First-principles data

- R-Nb2O5 [C2/m], +1.5% uniaxial strain along [010], other dimensions held: HSE06@PBE calculated minimum direct band gap 4.848 eV [experiment: unstrained Nb2O5 (orthorhombic T-phase, Pbam): band gap = 3.42 eV (powder, UV-vis spectroscopy)]
- AlCl3 [R-3c]: HSE calculated minimum direct band gap 4.362 eV
- HgZnPI [Pmm2], +1% biaxial strain in the (001) plane: DFT-LDA calculated minimum direct band gap 1.298 eV
- InAl4Sb5 [R3m]: DFT-LDA calculated minimum direct band gap 0.674 eV
- AlB2N3 [Cm], +1.2% (001) biaxial strain: MS2 calculated minimum direct band gap 3.696 eV
- SrMgOS [R3m], P = 16 GPa: HSE06@PBE calculated minimum direct band gap 3.663 eV
- Ge7Si3 [R3m], at 2 GPa: PBE0 calculated minimum direct band gap 1.786 eV
- rutile HfO2 [P42/mnm], -1% (001) biaxial strain: HSE06@PBE calculated minimum direct band gap 5.810 eV [experiment: unstrained HfO2 (monoclinic, P21/c): smallest direct gap = 5.61 eV (powder, 300 K, diffuse reflectance)]